{"compound": "trigonal Zr₂HfN₃", "space_group": "P3̄m1", "system": "C_N (next to 3 Hf and 3 Zr), 1 in 12", "method": "r²SCAN", "near-Fermi-level density of states (DOS, window half-width ≈ 0.4 eV) [states/eV per atom]": 0.293}
{"compound": "trigonal ordered In₀.₅Ga₀.₅Sb (112̄0) surface", "space_group": "P3m1", "system": "8.9 Å film", "method": "r²SCAN+rVV10", "E_vac − E_VBM [eV]": 4.97}
{"compound": "monoclinic MoTaO₄", "space_group": "Pm", "method": "rSCAN", "near-Fermi-level density of states (DOS, window half-width ≈ 0.2 eV) [states/eV per atom]": 0.293}
{"compound": "orthorhombic CoSc₃C₄ (100) surface", "space_group": "Immm", "system": "5.1 Å film", "method": "GGA-PBEsol", "surface energy γ [J/m2]": 2.52}
{"compound": "GeSi3", "space_group": "P-6m2", "system": "P substituting for Si (site 3 of 3), 4.17% P", "method": "GFN1-xTB (tight binding)", "calculated gap between the highest occupied and lowest unoccupied levels [eV]": 0.000}
{"compound": "HfTiN2", "space_group": "Pmmn", "system": "(001) surface, 10.5 Å film", "method": "GGA-PBE", "mean NN distance [Å]": 2.172, "slab thickness between the outermost nuclei [Å]": 9.206, "shortest interatomic distance d_min [Å]": 2.152}
{"compound": "cubic BiRuY (110) surface", "space_group": "F4̄3m", "system": "4.7 Å film", "method": "GGA-PBE", "mean NN distance [Å]": 2.604, "slab thickness between the outermost nuclei [Å]": 2.421, "shortest interatomic distance d_min [Å]": 2.524}
{"compound": "collapsed tetragonal Ca122 (101) surface", "system": "3.7 Å film", "method": "GGA-PBEsol", "remark": "doubtful", "calculated Eg (direct) [eV]": 0.282}
{"compound": "defect stannite zinc indium selenide", "space_group": "I4̄2m", "lab value": "ZnIn2Se4 (I-4): volume 26.60 Å³/atom (diffraction)", "method": "MACE-MPA-0 (machine-learned potential)", "volume [Å³/atom]": 28.8}
{"compound": "Al3InN4", "space_group": "P-43m", "method": "r²SCANh", "calculated largest energy gap near the Fermi level [eV]": 3.748, "calculated gap between the highest occupied and lowest unoccupied levels [eV]": 3.748}
{"compound": "rhombohedral Ti₂WZrC₄", "space_group": "R3̄m", "method": "PET-OMat-S (machine-learned potential)", "volume [Å³/atom]": 10.9}
{"compound": "GaAl3O6", "space_group": "R-3", "system": "Ge substituting for Ga, 1 in 4", "method": "MACE-MPA-0 (machine-learned potential)", "substitution energy [eV]": 1.57}
{"compound": "AuGa", "space_group": "Pnma", "method": "GGA-PBE", "near-Fermi-level density of states (DOS, window half-width ≈ 0.4 eV) [states/eV per atom]": 0.281}
{"compound": "Fe2Co3Ga", "space_group": "P4/mmm", "method": "GGA-PBEsol", "length of lattice vector a [Å]": 2.826, "lattice parameter c [Å]": 8.377}
{"compound": "orthorhombic HgCdMgTe₃ (010) surface", "space_group": "Imm2", "system": "9.2 Å film", "method": "PET-OMAD-S (machine-learned potential)", "surface energy γ [J/m2]": 0.24}
{"compound": "tetragonal SnLiKN₂", "space_group": "P4̄m2", "method": "B3LYP", "calculated largest energy gap near the Fermi level [eV]": 1.937, "calculated gap between the highest occupied and lowest unoccupied levels [eV]": 1.937}
{"compound": "NbSiC2", "space_group": "P3m1", "system": "neutral C vacancy (site 4 of 6), 48-atom cell", "method": "LDA", "near-Fermi-level density of states (DOS, window half-width ≈ 0.4 eV) [states/eV per atom]": 0.354}
{"compound": "orthorhombic NiCoB₂ (110) surface", "space_group": "Amm2", "system": "6.2 Å film", "method": "GGA-PBE", "calculated energy band gap [eV]": 0.00}
{"compound": "monoclinic ordered Hf₀.₅Zr₀.₅Si", "space_group": "P2₁/m", "method": "GGA-PBE", "near-Fermi-level density of states (DOS, window half-width ≈ 0.2 eV) [states/eV per atom]": 0.243}
{"compound": "trigonal AlScIn₄N₆", "space_group": "P3m1", "method": "PBE+rVV10L", "calculated energy band gap [eV]": 0.69}
{"compound": "rhombohedral Rh₂S₃ (rhodium(III) sulfide)", "space_group": "R3̄c", "system": "Ni_Rh, 1 in 12", "method": "GGA-PBE", "length of lattice vector a [Å]": 5.991, "lattice parameter c [Å]": 15.85, "avg. dopant–NN distance (6 neighbors) [Å]": 2.342, "volumetric strain based on volume per atom [%]": -0.567}
{"compound": "monoclinic GaInO₃ (100) surface", "space_group": "C2/m", "system": "19.4 Å film", "method": "HSE06@PBE", "electron affinity χ [eV]": 4.83}
{"compound": "cubic Cu₄PtY", "space_group": "F4̄3m", "system": "neutral Cu_Y, 24-atom cell, from the pure elements", "method": "GGA-PBEsol", "remark": "doubtful: it includes the strain energy of another functional's geometry", "defect formation enthalpy ΔHf [eV]": 2.66}
{"compound": "orthorhombic InAlSc₄N₆", "space_group": "Cmmm", "method": "PET-OMat-S+D3(BJ) (machine-learned potential)", "volume [Å³/atom]": 11.1}
{"compound": "monoclinic Al₃Ga₂InP₆", "space_group": "Cm", "method": "PET-OMat-S (machine-learned potential)", "longitudinal wave speed cL in a polycrystal [km s⁻¹]": 6.353, "transverse elastic wave velocity in the polycrystal [km s⁻¹]": 3.638, "Debye temperature from elastic wave velocities [K]": 431.5}
{"compound": "L10 iron platinum (110) surface", "space_group": "P4/mmm", "system": "7.6 Å film", "method": "WC", "work function Φ [eV]": 4.86}
{"compound": "monoclinic MoW₂Si₆ (100) surface", "space_group": "C2/m", "system": "3.9 Å film", "method": "GGA-PBEsol", "near-Fermi-level density of states (DOS, window half-width ≈ 0.2 eV) [states/eV per atom]": 0.870}
{"compound": "monoclinic ordered MoS₁.₅Se₀.₅", "space_group": "P2₁/m", "system": "2D sheet, 3 layers", "lab value": "MoS1.5Se0.5 (alloy, P63/mmc): optical gap 1.79 eV (1 layer, photoluminescence)", "method": "LDA", "calculated energy band gap [eV]": 0.91}
{"compound": "monoclinic ordered Hf₀.₅Zr₀.₅S₁.₅Se₀.₅", "space_group": "Cm", "system": "2D sheet, 1 layer", "method": "PBE+D3(BJ)", "E_vac − E_VBM [eV]": 6.00}
{"compound": "Cr3S4-type tricobalt tetraselenide (001) surface", "system": "5.4 Å film", "method": "GGA-PBE", "near-Fermi-level density of states (DOS, window half-width ≈ 0.2 eV) [states/eV per atom]": 0.860, "spin polarization near EF [%]": 0.44, "maximum local spin moment [μ_B]": 0.736}
{"compound": "hexagonal ordered In₀.₅Ga₀.₅S", "space_group": "P6₃mc", "system": "2D sheet, 3 layers", "method": "HSE06@PBE", "calculated energy band gap [eV]": 1.88}
{"compound": "tetragonal Bi₃InPd₄Au₈", "space_group": "I4/mmm", "method": "PET-MAD-S 1.6 (machine-learned potential)", "volume [Å³/atom]": 19.0}